DFT results

Sn3Ge8C [Pm] by PET-OMat-S (machine-learned potential) (remark: without LO-TO splitting) -> highest zone-center phonon frequency 533 cm-1
Ta2W3MoN6 [P3m1] by PET-OMat-S (machine-learned potential) (remark: without LO-TO splitting) -> highest zone-center phonon frequency 693 cm-1
ordered InSb0.5P0.5 [P-4m2, #115] by revPBE (remark: without LO-TO splitting) -> highest zone-center phonon frequency 253 cm-1
2H-AlN by MACE-MPA-0 (machine-learned potential) (remark: without LO-TO splitting) -> highest zone-center phonon frequency 723 cm-1; vs expt.: AlN (F-43m): highest zone-centre phonon 646 cm⁻¹ (film, infrared spectroscopic ellipsometry)
Al1 La2 O6 Ru1 [P4/mmm, #123] by PET-OMat-S (machine-learned potential) (remark: without LO-TO splitting) -> highest zone-center phonon frequency 725 cm-1
AuAg2Sb [P-6m2] by PBEsol (remark: without LO-TO splitting) -> highest zone-center phonon frequency 156 cm-1
AuZnH2 [P4/mmm] by PBEsol (remark: without LO-TO splitting) -> highest zone-center phonon frequency 2280 cm-1
4H-SiC [P63mc], +1.5% biaxial strain in the (0001) plane, other dimensions held by PBE (remark: without LO-TO splitting) -> highest zone-center phonon frequency 876 cm-1; vs expt.: unstrained SiC (3C (zinc blende), F-43m): highest zone-centre phonon 797.5 cm⁻¹ (292 K, FTIR reflectance)
Cd5 Mg1 Te6 [P3m1, #156] by r2SCAN (remark: without LO-TO splitting) -> highest zone-center phonon frequency 262 cm-1
Al1 Mo1 N2 [P4/mmm, #123], at the lattice parameters of MoVN2 by PBEsol (remark: without LO-TO splitting) -> highest zone-center phonon frequency 639 cm-1
rhombohedral LaAlO3 [R-3c, #167] by PBEsol (remark: without LO-TO splitting) -> highest zone-center phonon frequency 755 cm-1
Hf1 S2 [P4_2/nmc, #137] by PBE (remark: without LO-TO splitting) -> highest zone-center phonon frequency 381 cm-1; vs expt.: Hf1 S2 (1T, P-3m1): highest zone-centre phonon 340.2 cm⁻¹ (300 K, Raman scattering)